Formula, Space group, Case, Method, Remark, Result, experimental value
orthorhombic TaNbSe5, Amm2, -, SevenNet-l3i5 (machine-learned potential), without LO-TO splitting, top optical phonon 235 cm-1, -
orthorhombic PAsO4, Cmcm, -, DFT (PBE), -, hole mass (harmonic mean over directions) 0.576 m_e; shear modulus (Hill average) 45.39 GPa; Young's modulus (Hill average) 114.1 GPa, -
ZnCNi3, Pm-3m, -, LDA (VWN), -, density of states within about 0.2 eV of the Fermi level 0.825 states/eV per atom, -
rhombohedral Li2PNbS6, R3, uniaxial [1-100] strain of -1%, PBE+D3(BJ), -, volume 19.4 Å³/atom, -
cubic barium bismuth oxide (BaBiO3), Pm-3m, R32 phase prior to relaxation, DFT (PBE), -, energy of formation -1.75 eV/atom, -
In2GaAlAs4, Cm, +4.5% shear strain between [100] and [010], DFT (PBE), -, mean distance to the nearest neighbour 2.530 Å; shortest distance from In to its first shell of neighbours 2.643 Å; longest distance from In to its first shell of neighbours 2.679 Å, -
hexagonal Pd3Ge2, P-6m2, -, PET-OMat-S (machine-learned potential), -, volume 16.9 Å³/atom, -
rhombohedral ScBi2FeO6, R3, -, CHGNet 0.3.0 (machine-learned potential), -, shear modulus (Hill average) 38.45 GPa; Young's modulus (Hill average) 100.2 GPa; elastic constant C11 160.0 GPa; elastic constant C12 84.59 GPa; elastic constant C13 50.69 GPa; elastic constant C33 104.5 GPa, -
rhombohedral Mg2TiSnO6, R3, -, DFT (PBE), -, volume 11.1 Å³/atom, -
CsCl-type caesium bromide, -, P = 3 GPa, PBE+D3(BJ), -, volume 34.5 Å³/atom, -
B2NP, R3m, "+2.4% uniaxial strain along [0001], other dimensions held", rev-vdW-DF2, -, calculated smallest direct gap 1.344 eV, -
ω-Ta, P6/mmm, -, PW91, -, elastic constant C44 -5.96 GPa, -
NbAlB4, Pmmm, -, DFT (PBE), -, volume 8.9 Å³/atom, -
D022 TiAl3, I4/mmm, -, DFT (PBE), -, "resistivity times mean free path, ρλ (in the basal plane) 14.19 10⁻¹⁶ Ω m²; resistivity times mean free path, ρλ (along c) 14.85 10⁻¹⁶ Ω m²", -
monoclinic Pd2TeSe3, P2_1, "-2.25% equibiaxial strain in (010), other strain components zero", MS2, -, density of states within about 0.4 eV of the Fermi level 0.537 states/eV per atom, -
cubic elemental rhodium (Rh), Fm-3m, -, r2SCAN meta-GGA, -, calculated band gap 0.00 eV, "band gap = 0 eV (a metal, no gap)"
monoclinic TaSn3Se5Te3, Pm, -, DFT-LDA, -, energy of formation -0.18 eV/atom, -
monoclinic B3N2P, Cm, uniaxial [010] strain of -1.2%, DFT-LDA, doubtful, hole mass (harmonic mean over directions) 0.420 m_e, -
Ca3ZnF8, Cmmm, -, DFT (PBE), -, lowest optical phonon at the zone centre (negative if imaginary) -64.14 cm⁻¹, -
WSSe, P-3m1, -2% biaxial strain in the (0001) plane, HSE06@PBE, -, calculated band gap 0.76 eV, "WSSe (P3m1): optical gap = 1.89 eV (film, 1 layer, 4 K, reflectance contrast and photoluminescence)"
monoclinic SiGe5N8, Pm, "+3% equibiaxial strain in (001), other strain components zero", HSE06@PBE, -, calculated band gap 2.81 eV, -
rhombohedral CsGa7, R-3m, uniaxial [0001] strain of -1%, PET-OMat-S (machine-learned potential), -, "energy relative to the unstrained cell 0.526 meV/atom; uniaxial stress, positive in tension -0.717 GPa", -
lime (CaO), -, P = 0.5 GPa, PW91, -, volume 14.0 Å³/atom, "CaO (Fm-3m) at ambient pressure: volume = 13.94 Å³/atom (298 K, diffraction)"
trigonal In2AlAs3, P3m1, -, PET-OMat-S (machine-learned potential), -, volume 27.5 Å³/atom, -
orthorhombic Mo2VN3, Cmc2_1, -, r2SCAN meta-GGA, -, energy of formation -0.74 eV/atom, -
tetragonal PbFe2ZrO6, P4/mmm, P = 6 GPa, DFT (PBEsol), -, lattice constant a 3.669 Å; lattice constant c 7.464 Å; density 8.363 g/cm³; mean distance to the nearest neighbour 1.989 Å; mean distance from the Zr site to its 12 nearest neighbours 2.458 Å, -
tetragonal HfAlC2, P4/mmm, -, DFT (PBEsol), -, density of states within about 0.2 eV of the Fermi level 0.591 states/eV per atom; mean Fermi velocity 4.397 10⁵ m/s, -
NbWS4, -, 2D sheet, DFT (PBE), -, work function 5.93 eV, -
hexagonal TaCr2, P6_3/mmc, -, r2SCAN meta-GGA, -, density of states within about 0.4 eV of the Fermi level 0.883 states/eV per atom, -
CuBO2, P21/c, -, DFT (PBEsol), -, mean distance from the Cu site to its 4 nearest neighbours 2.103 Å, -
SiGe, I-4m2, -, PET-MAD-S 1.6 (machine-learned potential), -, bulk modulus 77 GPa, -
CaC2-type barium dioxide, -, -, DFT (PBE), -, lattice constant a 3.853 Å; lattice constant c 6.959 Å; density 5.442 g/cm³; mean distance to the nearest neighbour 1.907 Å, "a = 5.384 Å (CaC2 type, larger face-centred tetragonal cell), density = 5.43 g/cm³ (tetragonal)"